At the PBE level, Gd3InN in Pm-3m shows a net magnetic moment μ of 4.28 μ_B/atom.

According to LDA, PdFe3Li3O8 in No. 166 (+1.6% biaxial strain in the (0001) plane, other dimensions held) has a net magnetic moment μ of 0.92 μ_B/atom.

At the PBE level, alpha-MnS in Fm-3m (remark: not the ground state) shows a net magnetic moment μ of 2.27 μ_B/atom.

At the r²SCAN level, TaMnSr4O8 in No. 65 shows a net magnetic moment μ of 0.00 μ_B/atom.

At the revPBE level, MnMg3Te4 in No. 115 shows a net magnetic moment μ of 0.00 μ_B/atom.

At the PBEsol level, PtCr3N in No. 221 (+3.6% biaxial strain in the (111) plane, other dimensions held) shows a net magnetic moment μ of 0.38 μ_B/atom.

According to PBEsol, a freestanding sheet of VBiBr6 has a net magnetic moment μ of 0.25 μ_B/atom.

At the PBE+U level, Ni2V3Sr5O15 in No. 164 shows a net magnetic moment μ of 0.12 μ_B/atom.

At the PBE level, HfWV2Si4 in Pm shows a net magnetic moment μ of 0.08 μ_B/atom.

According to r²SCAN, NiLa4NaO8 in No. 65 has a net magnetic moment μ of 0.07 μ_B/atom.

According to rev-vdW-DF2, MnCl2 in No. 12 (-1.2% biaxial strain in the (001) plane) has a net magnetic moment μ of 0.00 μ_B/atom.

According to PW91, L10 NiFe (-1% biaxial strain in the (001) plane) has a net magnetic moment μ of 1.56 μ_B/atom. When unstrained NiFe (alloy, Fm-3m) is measured, the saturation moment per atom is 1.64 μB (magnetic induction).

According to PBEsol, B2 CoHf in No. 221 has a net magnetic moment μ of 0.34 μ_B/atom.

At the PBE level, V2CO in P4/mmm (on the lattice of V2CN) shows a net magnetic moment μ of 0.14 μ_B/atom.

At the PBE level, SnRuSr2O6 in No. 87 (+1.5% uniaxial strain along [110]) shows a net magnetic moment μ of 0.20 μ_B/atom.

According to BLYP, Cr2SrAs2 in No. 139 (+3.6% uniaxial strain along [001]) has a net magnetic moment μ of 0.00 μ_B/atom.

At the PBE+U level, CoMnSiO4 in No. 62 shows a net magnetic moment μ of 0.00 μ_B/atom.

According to r²SCAN, ZnMn11O16 in No. 5 has a net magnetic moment μ of 0.18 μ_B/atom.

At the rSCAN level, Fe3Mo3ZrGe6 in No. 35 (remark: not the ground state) shows a net magnetic moment μ of 0.61 μ_B/atom.

At the PBE level, Co2SiO4 in No. 227 (+1% biaxial strain in the (001) plane) shows a net magnetic moment μ of 0.86 μ_B/atom.

According to PBEsol, Ni4CoFe5 in No. 12 (+6.75% shear strain between [010] and [001]) has a net magnetic moment μ of 1.71 μ_B/atom.

According to LDA+U, BaCr2Bi2O in P4/mmm has a net magnetic moment μ of 1.08 μ_B/atom.

At the LDA level, NaSc2FeO6 in R-3 shows a net magnetic moment μ of 0.30 μ_B/atom.

At the r²SCAN level, CuNiAs2O7 in P21 shows a net magnetic moment μ of 0.09 μ_B/atom.